Computed values

Crystal  Symmetry  Case  Method  Remark  Result  experimental value
ZnSiO3  R32  +3% uniaxial strain along [11-20]  HSE06@PBE  -  computed direct gap Eg,dir 5.537 eV  -
HfZrSe3Te  -  sheet  DFT-PBE  -  computed bandgap energy 0.00 eV  -
rutile ZnF2  -  -  PBE+D3(BJ)  -  cell volume per atom 12.0 Å3/atom  volume 11.56 Å³/atom (293 K, diffraction)
ReCr3  P4/mmm  -  DFT-r2SCAN  -  cell volume per atom 12.2 Å3/atom  -
CsCl-type CdAg  -  -  DFT-PBE  -  unit-cell parameter a 3.380 Å; crystal density 9.471 g/cm³; mean nearest-neighbor separation 2.927 Å  a = 3.332 Å (β, CsCl type)
ZnSnO2  P4mm  -  r2SCAN+D3(BJ)  -  effective mass of electrons 0.51 m₀  -
Ga2AlAs2Bi  I-4m2  -  PBEsol+D3(BJ)  -  cell volume per atom 24.8 Å3/atom  -
HfO2  Pca21  +2% biaxial strain in the (001) plane, other dimensions held  PET-MAD-S 1.6 (machine-learned potential)  -  energy relative to the unstrained structure 13.79 meV atom⁻¹; average in-plane stress (tensile positive) 9.073 GPa  -
MoP2  Cmc21  +3% shear strain between [100] and [010]  PET-MAD-S 1.6 (machine-learned potential)  -  energy relative to the unstrained structure 4.347 meV atom⁻¹; tangential stress 3.129 GPa  -
PbSbAsO6  P-31c  biaxial ε∥ = -2.4%, (0001) plane  DFT (LDA)  -  cell volume per atom 13.0 Å3/atom  -
TaY3O7  Cmcm  biaxial ε∥ = +2%, (001) plane  PET-OMat-S (machine-learned potential)  -  energy relative to the unstrained structure 9.132 meV atom⁻¹; average in-plane stress (tensile positive) 5.305 GPa  -
CrNb3C2N2  P-6m2  -  MACE-MPA-0 (machine-learned potential)  not the ground state; without LO-TO splitting  highest Γ-point phonon frequency 629 cm-1  -
SnTi2Ba3O9  Cmmm  biaxial ε∥ = -1%, (001) plane  DFT-PBE  -  cell volume per atom 13.5 Å3/atom  -
VPb2InO6  Amm2  -  DFT-PBEsol  -  effective mass of electrons 1.22 m₀  -
wurtzite CdSe  -  -  DFT-PBEsol  -  elastic stiffness constant C13 41.20 GPa; elastic stiffness constant C33 84.53 GPa; elastic stiffness constant C44 12.05 GPa; νH 0.382; longitudinal sound velocity vl (polycrystalline) 3.632 km/s; S-wave velocity of the polycrystalline material 1.589 km/s  C13 39.26 GPa (single crystal, 300 K), C33 84.3 GPa (hexagonal, single crystal, 298 K), C44 13 GPa, Poisson's ratio 0.37, longitudinal speed of sound 3.86 km/s (300 K), transverse speed of sound 1.622 km/s (polycrystal, 295 K, ultrasonic pulse-echo)
Ni6Gd3Mg2  Im-3m  -  PBE+U  -  unit-cell parameter a 9.111 Å  -
Al6NbTi  Cmmm  uniaxial ε_[100] = -1.5%, ε⊥ = 0  PET-OMat-S (machine-learned potential)  without LO-TO splitting  highest Γ-point phonon frequency 397 cm-1  -
GaCuBr4  C2/m  -  PBE+D3(BJ)  -  min. Cu–1NN distance 2.632 Å; maximum first-shell bond length around copper 2.649 Å  -
ordered Sc0.5Al0.5N  R-3m  -  DFT (LDA)  -  lowest Γ-point phonon frequency excluding acoustic modes (imaginary reported as negative) 223.7 cm-1  -
FeLi2Te2  P-4m2  non-spin-polarized  revPBE  -  cell volume per atom 24.6 Å3/atom  -
B1 SrSe  -  -  DFT-PBEsol  without LO-TO splitting  highest Γ-point phonon frequency 137 cm-1  zone-centre TO phonon 141 cm⁻¹
rock-salt InN  Fm-3m  -1.6% strain applied along the [001] axis  DFT-PBEsol  -  energy relative to the unstrained structure 2.288 meV atom⁻¹; σ_uniaxial (tensile > 0) -3.809 GPa  -
NbBaO2S  P4/mmm  -  DFT-PBE  doubtful: it includes the strain energy of another functional's geometry  E_f -2.21 eV/atom  -
ordered HgSe0.4Te0.6  C2  biaxial ε∥ = +3%, (001) plane  DFT-PBE  -  energy relative to the unstrained structure 8.499 meV atom⁻¹; average in-plane stress (tensile positive) 1.328 GPa  -
Ge4SSe2Te  Pm  -  GW (G₀W₀@PBE)  -  computed direct gap Eg,dir 0.944 eV  -
zinc-blende CdTe  -  +0.5% strain applied along the [001] axis  DFT-r2SCAN  -  energy relative to the unstrained structure 0.057 meV atom⁻¹; σ_uniaxial (tensile > 0) 0.121 GPa  -
SiGe3  P-4m2  +1.2% biaxial strain in the (001) plane  DFT-PBEsol  -  unit-cell parameter a 4.025 Å; c 5.555 Å; crystal density 4.538 g/cm³; mean nearest-neighbor separation 2.436 Å; min. Ge–1NN distance 2.427 Å; maximum first-shell bond length around germanium 2.464 Å  -
GeO2  C2/c  -  DFT-PBE  -  E_f -1.38 eV/atom  GeO2 (phase not stated): formation enthalpy -551 kJ/mol (298 K)
Hf2NbSr3O9  P4/mmm  -  DFT-PBE  -  E_f -3.19 eV/atom  -
cubic PbRbI3  -  -  DFT-r2SCAN  -  E_f -1.24 eV/atom  -
MoW2O9  Cmmm  uniaxial ε_[010] = +2.4%, ε⊥ = 0  HSE06@PBE  -  computed bandgap energy 1.82 eV  -
WSSe  P-3m1  +1.5% shear, axes [1-100] and [11-20]  PBE0@PBE  -  computed bandgap energy 1.80 eV  WSSe (P3m1): optical gap 1.89 eV (film, 1 layer, 4 K, reflectance contrast and photoluminescence)